Computed values

With DFT-r2SCAN, we obtain for Ba3Sr3Ca8 [No. 12] a mean atomic volume of 50.7 Å³ per atom.
With DFT-r2SCAN, we obtain for BaRh4Ge6 [I-42m] a mean atomic volume of 18.4 Å³ per atom.
With r²SCAN+rVV10, we obtain for Cs2Sc2PaSe6 [No. 12] a mean atomic volume of 32.3 Å³ per atom.
With DFT-r2SCAN, we obtain for Pd4SiAs [No. 62] a mean atomic volume of 14.9 Å³ per atom.
With r²SCAN+rVV10, we obtain for Au3NbSe4 [No. 215] a mean atomic volume of 27.0 Å³ per atom.
Calculations on HfMn2SiC [Cmcm] with DFT-r2SCAN yield a mean atomic volume of 12.6 Å³ per atom.
Calculations on MgB2O(OH)6 [P42/n] with DFT-r2SCAN yield a mean atomic volume of 7.3 Å³ per atom. In the lab, MgB2O(OH)6 (P42) shows a volume of 7.42 Å³/atom (diffraction).
Calculations on SrNiRh2Ga4 [No. 166] with DFT-r2SCAN yield a mean atomic volume of 17.4 Å³ per atom.
Calculations on Y5O4(SeO3)2Br3 [No. 12] with DFT-r2SCAN yield a mean atomic volume of 16.8 Å³ per atom.
Calculations on TaPd3Au [No. 12] with DFT-r2SCAN yield a mean atomic volume of 16.0 Å³ per atom.
With DFT-r2SCAN, we obtain for Pd3Cu3Au2 [Pmmm] a mean atomic volume of 14.4 Å³ per atom.
With DFT-r2SCAN, we obtain for Ti2Mn4Ge3C3 [C2/c] a mean atomic volume of 12.2 Å³ per atom.
Calculations on Y2Fe2Ga2C [No. 12] with DFT-r2SCAN yield a mean atomic volume of 16.8 Å³ per atom.
Calculations on Hf4GeSb7 [No. 6] with DFT-r2SCAN yield a mean atomic volume of 23.1 Å³ per atom.
Calculations on CuCd2F6 [P42/mnm] with r²SCAN+U yield a mean atomic volume of 13.8 Å³ per atom.
With DFT-r2SCAN, we obtain for CuMg14ZnO16 [No. 47] a mean atomic volume of 9.3 Å³ per atom.
With r²SCAN+U+rVV10, we obtain for BiMnBr5 [No. 15] a mean atomic volume of 35.1 Å³ per atom.
Calculations on C10H14N2O6S2 [No. 14] with r²SCAN+rVV10 yield a mean atomic volume of 9.2 Å³ per atom.
Calculations on La2RhAu [No. 38] with DFT-r2SCAN yield a mean atomic volume of 25.7 Å³ per atom.
With DFT-r2SCAN, we obtain for La2Ni4AlSn3 [No. 115] a mean atomic volume of 19.7 Å³ per atom.
Calculations on La5Pb3As [No. 193] with DFT-r2SCAN yield a mean atomic volume of 33.4 Å³ per atom.
With r²SCAN+U+rVV10, we obtain for Cs3W2NCl10 [I4/mmm] a mean atomic volume of 30.0 Å³ per atom.
Calculations on CuZnSi2O6 [No. 15] with r²SCAN+U yield a mean atomic volume of 11.1 Å³ per atom.
With DFT-r2SCAN, we obtain for Y2CuAl2 [No. 12] a mean atomic volume of 21.7 Å³ per atom.
With r²SCAN+U, we obtain for Cs4RbNp3O12 [No. 139] a mean atomic volume of 18.2 Å³ per atom.
With r²SCAN+U+rVV10, we obtain for TlMnCrCl6 [No. 149] a mean atomic volume of 27.0 Å³ per atom.
Calculations on Fr2RuBr6 [No. 225] with r²SCAN+rVV10 yield a mean atomic volume of 34.1 Å³ per atom.
With r²SCAN+U+rVV10, we obtain for Ge2WF8 [No. 2] a mean atomic volume of 14.8 Å³ per atom.
Calculations on LaAgSeS [No. 166] with r²SCAN+rVV10 yield a mean atomic volume of 25.2 Å³ per atom.
With r²SCAN+U, we obtain for La4CuMn3O12 [No. 2] a mean atomic volume of 11.9 Å³ per atom.
With DFT-r2SCAN, we obtain for Ca3Ir2Ge3 [No. 63] a mean atomic volume of 21.0 Å³ per atom.
With DFT-r2SCAN, we obtain for Rb2LiInF6 [No. 225] a mean atomic volume of 14.7 Å³ per atom.